Computed values

orthorhombic VLiCs2S4 (space group Fddd) / r²SCAN / hole mass (harmonic mean over directions): 2.269 m_e
monoclinic W7Ta (space group C2/m), -0.75% isotropic strain within the (001) plane / PET-MAD-S 1.6 (machine-learned potential) / volume: 16.0 Å³/atom
fcc Co / LDA (remark: doubtful) / bulk modulus: 285 GPa; vs experimental value: bulk modulus 182 GPa (300 K)
smithsonite (ZnCO3) (space group R-3c), -0.8% isotropic strain within the (0001) plane / r²SCAN / calculated band gap: 4.39 eV
tetragonal SnTi2PbO6 (space group P4/mmm) / PBE / lattice constant a: 3.956 Å / lattice constant c: 7.911 Å / density: 6.944 g/cm³ / mean distance to the nearest neighbour: 2.138 Å
orthorhombic In5Y3N8 (space group Cmm2), +1.2% isotropic strain within the (001) plane / HSE06@PBE / calculated band gap: 1.88 eV
monoclinic Nb2TaP3 (space group C2) / PBEsol / volume: 15.5 Å³/atom
24R-SiC (space group R3m), +1.5% isotropic strain within the (0001) plane / Tersoff (force field) / energy relative to the unstrained cell: 8.355 meV/atom / mean in-plane stress, positive in tension: 8.381 GPa
cubic InMg2Mn (space group Fm-3m) / PW91 / density of states within about 0.2 eV of the Fermi level: 0.654 states/eV per atom / mean Fermi velocity: 5.224 10⁵ m/s / spin polarisation near the Fermi level: -47.21 % / largest spin moment on one atom: 3.574 μB
trigonal SnSi4C5 (space group P3m1) / GFN1-xTB (tight binding) / elastic constant C13: 82.58 GPa / elastic constant C33: 419.5 GPa / elastic constant C44: 93.30 GPa
hexagonal Sn4AlInP2 (space group P-6m2) / vdW-DF2 (remark: doubtful) / density of states at the Fermi level: 0.506 states/eV per atom
ThPt2Ge2 (space group P4/nmm), +2% biaxial strain in the (001) plane / r²SCAN+D3(BJ) / volume: 19.1 Å³/atom
hexagonal Mo2SSe3 (space group P-6m2) / PBE+D3(BJ) / lattice constant a: 3.244 Å / lattice constant c: 25.13 Å / density: 6.684 g/cm³ / mean distance to the nearest neighbour: 2.496 Å
trigonal Ga6P3As2Sb (space group P3m1) / PET-OMAD-S (machine-learned potential) / bulk modulus: 66 GPa
rhombohedral Bi2LiKO6 (space group R32), external pressure of 6 GPa / PBE0@PBE / calculated band gap: 1.73 eV
Ba2CaOsO6 (space group Fm-3m), at 3 GPa / PBEsol (remark: doubtful) / largest spin moment on one atom: 0.640 μB